Crystal; Space group; System; Method; Remark; Result; observed
tetragonal InSn2Br5; No. 140; start: r²SCAN; GW (G₀W₀@r²SCAN); -; calculated band gap E_g 3.75 eV; -
MgGeO3 ilmenite; -; -; r²SCAN+rVV10; -; formation energy per atom -2.41 eV/atom; MgGeO3 (phase not stated): formation enthalpy -1208.3 kJ/mol (298 K)
tetragonal V2SiO5; No. 141; -; r2SCAN; -; "mass per unit volume 3.90 g cm⁻³; E_compound − E_competing phases 6 meV atom⁻¹; crystal binding energy relative to isolated atoms 6.31 eV/atom"; -
YGa3N4; Cm; (010) surface; r²SCAN+rVV10; -; "semilocal electron affinity χ = E_vac − E_C 2.54 eV; depth of the valence band maximum below the vacuum level in semilocal DFT 4.25 eV"; -
hcp Y; No. 194; (20-21) face; r2SCAN; -; work function Φ 3.12 eV; Y (P63/mmc): work function 3.1 eV (photoelectric measurement)
RuW17Se36; Amm2; -; HSE06+D3; -; calculated band gap E_g 0.94 eV; -
tetragonal TiTa2; No. 139; -; r2SCAN; -; "area-weighted mean surface energy from the Wulff construction 2.30 J/m²; particle flatness (Wulff model) 1.08; elongation of the Wulff shape 1; degree of sphericity of the equilibrium crystal habit 0.97; 5 nm particle formation energy 0.400 eV/atom"; -
trigonal Mo2Ga2C; No. 164; (0001) face; r2SCAN; -; E_surf 1.07 J/m²; -
cubic ScZr6N8; No. 225; isolated Ru impurity; r2SCAN; -; "ΔH_sol(Ru) 0.84 eV; ΔH_sol(Ru) at saturation 0.90 eV; volume change per Ru solute atom -4.2 Å³"; -
Te17Se12; P1; (100) surface; r²SCAN+rVV10; perhaps lowered by a distortion; E_surf 0.21 J/m²; -
monoclinic AgBi5Nb4O18; No. 8; -; r2SCAN; -; bulk modulus K 67 GPa; -
tetragonal Fe3Pt4Ag; No. 123; (201) face, slab: large; r2SCAN; -; "meta-GGA (r2SCAN) adsorption energy for *N 0.23 eV; meta-GGA (r2SCAN) adsorption energy for *O -0.06 eV; r2SCAN-calculated ΔΔE_ads(N − O) 0.288 eV"; -
hexagonal HfTaAlC; No. 186; -; r2SCAN; -; formation energy per atom -0.70 eV/atom; -
cubic Ag3TaSe4; No. 215; Va_Ag^0, μ_Ag at the Ag-rich limit; r2SCAN; -; defect formation enthalpy ΔH_f 0.88 eV; -
tetragonal Cu4Ge; No. 87; -; r2SCAN; -; volume 12.1 Å^3/atom; -
orthorhombic Lu3Co2Al3; No. 63; -; r2SCAN; -; "shear modulus μ 42 GPa; Young's modulus (Y) 108 GPa"; -
monoclinic Mn5O8; No. 12; Va_Mn^0, μ_Mn at the Mn-rich limit; r²SCANh; -; defect formation enthalpy ΔH_f 5.43 eV; -
Ba3Fe3NbSi2O14; P321; -; r²SCAN+U; the magnetic order is undecided; "highest magnetic moment on any atom 3.81 μB; saturation magnetic polarisation J_s 0.17 T; energy by which FM order is favored over the best competing order -21 meV per magnetic atom"; ordered moment 4.04 μB (for Fe, 1.5 K, neutron powder diffraction)
rhombohedral SrZrO3; No. 160; -; r²SCAN+rVV10; -; magnetic moment 0.00 Bohr magnetons per atom; -
K2Ag2GeS4; Fddd; -; G₀W₀@r²SCAN (with r²SCAN's spin-orbit coupling added); -; "calculated G0W0+SOC direct band gap 3.21 eV; calculated G₀W₀+SOC gap difference E_g(direct) − E_g(fundamental) 0.00 eV"; -
triclinic Mg2Zr5O12; No. 1; -; r2SCAN; -; bulk modulus K 189 GPa; -
Zn2PN3; Cmc21; -; r2SCAN; -; formation energy per atom -0.55 eV/atom; -
monoclinic YZr4N4; No. 12; (31-2) face; the study of adsorption in HSE06+D4 (starting from r²SCAN's structures); -; ΔE_O* (HSE06+D4) -2.914 eV; -
hexagonal Nb2Ni3Ga; No. 194; (0001) face; r2SCAN; on (0001), S next to Ga and Nb, H to Nb and Ni; E_ads(dissociated H2S, adjacent fragments, r2SCAN) -2.10 eV; -